Simulation summary

Task: estimate the a hybrid's calculation of manganese's light (HSE06 ΔSCF on r2SCAN+U's structure, scaled to measurement) result for orthorhombic MgZn2S3 [Cmc2_1] (ion: Mn2+, site: Zn).
Answer: Mn²⁺ emission energy 2.168 eV

Task: estimate the r²SCAN result for the monoclinic ordered SrZr0.75Ti0.25O3(010) surface [P2_1].
Answer: γ_surf 1.25 J m-2

Q: What does r²SCAN give for Cu15Si4 [I-43d]?
A: The E_surf for the lowest-energy termination of the most easily formed face is 1.49 J m-2 and the Φ (lowest-energy face, lowest-energy termination) is 4.78 eV.

Q: What does r²SCAN give for tetragonal Ag3Cd [I4/mmm]?
A: The shear modulus is 27 GPa and the Young's modulus (Y) is 73 GPa.